First-principles data

PBEsol predicts that GeSn8C in Cm has a density of states within about 0.2 eV of the Fermi energy of 0.142 states/eV per atom.
PBEsol+SOC gives ScTiAg4 in P4/mmm (on the lattice of ScTiCu4) a density of states within about 0.2 eV of the Fermi energy of 0.389 states/eV per atom, a maximum spin magnetic moment on a single atom of 0.328 Bohr magnetons and a magnitude of the largest atomic orbital magnetic moment of 0.015 Bohr magnetons.
r2SCAN gives Re5Si in Cmmm (in the unit cell of Re5Ga) a density of states within about 0.2 eV of the Fermi energy of 0.977 states/eV per atom.
MS-PBEl predicts that LuMnRuGe2 in I-4m2 has a density of states within about 0.2 eV of the Fermi energy of 0.274 states/eV per atom, a spin polarization P close to the Fermi level of 23.63 % and a maximum spin magnetic moment on a single atom of 2.947 Bohr magnetons.
PBEsol predicts that VFe in Imma has a density of states within about 0.2 eV of the Fermi energy of 1.165 states/eV per atom, an avg. Fermi velocity v_F of 2.478 10⁵ m/s, a spin polarization P close to the Fermi level of 26.82 %, a polycrystalline shear modulus in the Voigt-Reuss-Hill approximation of 84.38 GPa, a Young's modulus (Voigt–Reuss–Hill average) of 220.9 GPa and a maximum spin magnetic moment on a single atom of 0.986 Bohr magnetons. Experimentally, VFe (Pm-3m) has an ordered moment of 0.9 μB (for Fe, ordered alloy, sublattice average, slight atomic disorder, neutron diffraction). Experimentally, VFe (Pm-3m) has a shear modulus of 65.6 GPa (ultrasonic pulse-echo).
PBEsol predicts that HfNi7 in P-6m2 (+2.4% [1-100]/[0001] shear strain) has a density of states within about 0.2 eV of the Fermi energy of 1.541 states/eV per atom, a spin polarization P close to the Fermi level of -42.78 %, a maximum spin magnetic moment on a single atom of 0.322 Bohr magnetons, an E(ε) − E(0) of 1.289 meV atom⁻¹ and a τ of 1.503 GPa.
PBEsol predicts that MnPdCo3Ni3 in Amm2 has a density of states within about 0.2 eV of the Fermi energy of 1.269 states/eV per atom, a spin polarization P close to the Fermi level of -42.80 % and a maximum spin magnetic moment on a single atom of 3.007 Bohr magnetons.
r2SCAN+rVV10 predicts that NbNiSi3 in Cmmm has a density of states within about 0.2 eV of the Fermi energy of 0.468 states/eV per atom.
PBEsol predicts that NbV5 in P-3m1 (ε_[0001] = +1%, uniaxial) has a density of states within about 0.2 eV of the Fermi energy of 1.638 states/eV per atom, an E(ε) − E(0) of 0.532 meV atom⁻¹ and a tension-positive uniaxial stress of 0.813 GPa.
LDA (VWN)+SOC predicts that BaGe2 in P-3m1 (in the unit cell of BaSi2) has a density of states within about 0.2 eV of the Fermi energy of 0.147 states/eV per atom.
HSE06 gives Heusler MnCo2Sn (ε_[110] = +3%, uniaxial) (remark: doubtful: the cells may be in different spin or electronic states, so their differences needn't come from the stated change) a density of states within about 0.2 eV of the Fermi energy of 0.458 states/eV per atom, a spin polarization P close to the Fermi level of -40.63 % and a maximum spin magnetic moment on a single atom of 3.815 Bohr magnetons. Experiment gives unstrained MnCo2Sn (L2_1, Fm-3m) an ordered moment of 3.6 μB (for Mn).
PBEsol gives PdAg2Se in Cmcm (-2.25% biaxial strain in the (001) plane) a density of states within about 0.2 eV of the Fermi energy of 0.147 states/eV per atom, an E(ε) − E(0) of 7.471 meV atom⁻¹ and an average in-plane normal stress (+ tensile, − compressive) of -3.072 GPa.
PBEsol+SOC predicts that Y2CoRu2 in Immm has a density of states within about 0.2 eV of the Fermi energy of 0.814 states/eV per atom, a maximum spin magnetic moment on a single atom of 1.195 Bohr magnetons and a magnitude of the largest atomic orbital magnetic moment of 0.064 Bohr magnetons.
r2SCAN+SOC predicts that Ti3Sn in Pm-3m (remark: doubtful: the average over energy may be far from the value at the Fermi level itself, and can even change the other way) has a density of states within about 0.2 eV of the Fermi energy of 1.217 states/eV per atom.
LDA gives ReSTe in P-6m2 a density of states within about 0.2 eV of the Fermi energy of 0.845 states/eV per atom.
HSE06 predicts that WIr2Co in I4/mmm has a density of states within about 0.2 eV of the Fermi energy of 0.319 states/eV per atom, a spin polarization P close to the Fermi level of -7.75 %, a maximum spin magnetic moment on a single atom of 2.215 Bohr magnetons and an energy difference ΔE with respect to the Amm2 phase of -43.13 meV atom⁻¹.